Simulation summary

[DFT (PBEsol)] ScAlO3 [C2/m]: mean Al–neighbor distance (4 nearest neighbors) = 1.787 Å
[DFT (PBEsol)] Si3C2Ge [I-4m2], B substituting for C, 1 in 10: a = 3.254 Å, length of lattice vector c = 15.02 Å, mean dopant-site bond length (CN = 4) = 1.974 Å, lattice volume change on a per-atom basis = 1.217 %
[PBE0@PBE] ferroelectric LiTaO3 (11-20) surface [R3c], 10.3 Å thin film: ionization potential = 8.41 eV
[PBE+D3(BJ)] ordered InSe0.75S0.25 [P3m1], neutral lithium in an interstitial position, 32-site supercell: maximum atomic displacement in the host lattice = 0.222 Å
[revPBE] Bi3SbSe2Te4, two-dimensional (2D) nanosheet (remark: doubtful): conduction band minimum below the vacuum level = 4.28 eV
[PW91] galena (PbS) [Fm-3m]: calculated minimum direct band gap = 0.294 eV; vs experiment: smallest direct gap 0.41 eV (rocksalt, 300 K, direct)
[hybrid DFT (HSE06)] CuPt-ordered In0.5Ga0.5Sb (11-20) surface, 9.1 Å thin film: conduction band minimum below the vacuum level = 3.74 eV
[DFT (LDA)] WRu3 (0001) surface [P6_3/mmc], 8.6 Å thin film: electron work function = 4.80 eV
[PBE+D3(BJ)] MoSe2 [P2_1/m], two-dimensional (2D) nanosheet, number of layers: 4: electron work function = 5.05 eV; vs experiment: MoSe2 (hexagonal monolayer, P63/mmc): work function 4.35 eV (monolayer, film, 300 K, UPS)
[DFT (r2SCAN)] Sn2GeSeTe2 [P3m1], bismuth incorporated on the tin sublattice (3-fold site), 1 out of 8: a = 4.312 Å, length of lattice vector c = 11.15 Å, mean dopant-site bond length (CN = 3) = 2.862 Å, lattice volume change on a per-atom basis = 0.549 %
[PBE+D3(BJ)] SbNbSe4 [P2/m]: ΔEf = -0.49 eV per atom
[PET-OMAD-S (machine-learned potential)] Tc2Al [I4/mmm], neutral missing technetium atom, 27-atom supercell, Al-rich conditions: formation enthalpy = 2.48 eV
[DFT (PBEsol)] TaNbO5 [Pm], neutral missing tantalum atom, supercell size: 28 atoms, reference: pure elements: formation enthalpy = 17.36 eV
[rSCAN] dhcp Al: mean atomic volume = 16.1 Å³/atom; vs experiment: Al (Fm-3m): volume 16.41 Å³/atom (diffraction)
[DFT (PBE)] V (110) surface [Im-3m], 4.2 Å thin film (remark: doubtful: it includes the strain energy of another functional's geometry): specific surface energy = 2.49 J m⁻²; vs experiment: V (bcc, Im-3m): mean surface energy 2.5 J/m²
[DFT (r2SCAN)] orthorhombic WP (001) surface, 6.2 Å thin film: mean nearest-neighbour distance = 2.449 Å, distance between the top and bottom atomic planes of the slab = 5.243 Å, minimum distance between any two atoms = 2.440 Å
[DFT (PBE)] anatase HfO2 (001) surface, 13.1 Å thin film: calculated minimum direct band gap = 3.712 eV; vs experiment: bulk HfO2 (phase not stated): smallest direct gap 5.9 eV
[HSE03] LiAlS2 (11-20) surface [P3m1], 11.3 Å thin film: ionization potential = 6.62 eV
[PBE0] chalcopyrite MgSiP2: calculated largest energy gap near the Fermi level = 2.711 eV, calculated occupied-unoccupied gap = 2.711 eV; vs experiment: band gap 2.34 eV (chalcopyrite, UV-vis-NIR transmittance)
[HSEsol] Mo3TlTe3 (10-10) surface [P6_3/m], 8.4 Å thin film: calculated VBM–CBM gap = 0.00 eV
[PBE+D3(BJ)] GaTeCl [Pnnm], two-dimensional (2D) nanosheet, number of layers: 3: ionization potential = 6.47 eV
[HSE06@PBE] ordered CdAs0.5P1.5 [C2]: calculated VBM–CBM gap = 1.34 eV
[HSE06@PBE] Be3Zn3S4Se2 [Cm], (010) surface, 11.2 Å film: ionization potential = 6.82 eV
[DFT (PBEsol)] AuCuSn2 [P-3m1], (11-20) surface, 4.2 Å film: electron work function = 4.55 eV
[DFT (PBEsol)] α-Sn (110) surface, 11.5 Å slab, dangling bonds saturated with H: surface energy γ relative to the bulk crystal and gas-phase H2 = 0.475 J m⁻²
[DFT (PBEsol)] SnZrS2Se2, two-dimensional (2D) nanosheet: calculated VBM–CBM gap = 0.00 eV
[DFT (LDA)] SnSiGe2 [P3m1]: mean atomic volume = 24.3 Å³/atom
[DFT (PBE)] CrB-type CaSi [Cmcm], (001) surface, 11.7 Å film (remark: doubtful): average DOS within approximately ±0.2 eV of the Fermi level = 0.228 states/eV per atom
[DFT (PBEsol)] TiTaSi4 [C2/m]: minimum distance between any two atoms = 2.372 Å
[DFT (LDA)] Li3PSeS3 [Cm]: aggregate shear-wave velocity VS = 2.220 km s⁻¹, Debye temperature derived from elastic moduli = 278.4 K
[DFT (PBEsol)] ordered Hf0.25Zr0.75O2 [Pmm2], neutral interstitial zirconium, supercell size: 24 atoms, reference: pure elements: formation enthalpy = 2.36 eV
[SevenNet-l3i5 (machine-learned potential)] SnGeSb2Te5 [Cm]: mean atomic volume = 33.7 Å³/atom